Simulation summary

In experiments on Ge0.25Si0.75 (diamond-type random alloy, Fd-3m), the highest zone-centre phonon is 502 cm⁻¹ (film, 300 K, Raman scattering).
Q: What does Tersoff (force field) give for ordered Ge₀.₂₅Si₀.₇₅ in I4̄2d, no. 122 (+1.5% uniaxial strain parallel to [100]) (remark: without LO-TO splitting)?
A: The highest Γ-point phonon frequency is 522 cm-1.

Q: What does HSE12s give for Ru₅Ta in Cmmm, no. 65 (remark: without LO-TO splitting)?
A: The highest Γ-point phonon frequency is 256 cm-1.

Q: What does PET-OMat-S (machine-learned potential) give for Cd₃STe₃Zn in Pmm2, no. 25 (-1% uniaxial strain parallel to [001]) (remark: without LO-TO splitting)?
A: The highest Γ-point phonon frequency is 243 cm-1.

Q: What does MACE-MPA-0 (machine-learned potential) give for AuGaSr₄ in P4/mmm, no. 123 (remark: without LO-TO splitting)?
A: The highest Γ-point phonon frequency is 114 cm-1.

Q: What does PBEsol give for SrCoO6Br in P312 (remark: without LO-TO splitting)?
A: The highest Γ-point phonon frequency is 694 cm-1.

Task: estimate the r²SCAN result for AuCuIn₂Te₄ in I4̄2m, no. 121 (remark: without LO-TO splitting).
Answer: highest Γ-point phonon frequency 173 cm-1

Experiment gives unstrained InVO4 (Cmcm) a highest zone-centre phonon of 918 cm⁻¹ (Raman).
Q: What does r2SCAN+D3(BJ) give for InVO4 in I41/a (on the lattice of ScVO4) (remark: without LO-TO splitting)?
A: The highest Γ-point phonon frequency is 866 cm-1.

Task: estimate the optB86b-vdW result for CsCl-type CoZr (remark: not the ground state; without LO-TO splitting).
Answer: highest Γ-point phonon frequency 181 cm-1

Task: estimate the HISS result for AlAu in Pnma, no. 62 (remark: doubtful: it relaxed to a cell whose proportions differ from the given one's by over 8%; without LO-TO splitting).
Answer: highest Γ-point phonon frequency 358 cm-1

Q: What does r²SCAN give for Au3CuAg2 in C2/m (+3% uniaxial strain along [010]) (remark: without LO-TO splitting)?
A: The highest Γ-point phonon frequency is 169 cm-1.

Task: estimate the HSE06 result for BaZrF6 in Cmme (+3% biaxial strain in the (001) plane, other dimensions held) (remark: without LO-TO splitting).
Answer: highest Γ-point phonon frequency 537 cm-1

Q: What does r²SCAN give for AlInO₆Y₂ in Cm, no. 8 (remark: without LO-TO splitting)?
A: The highest Γ-point phonon frequency is 730 cm-1.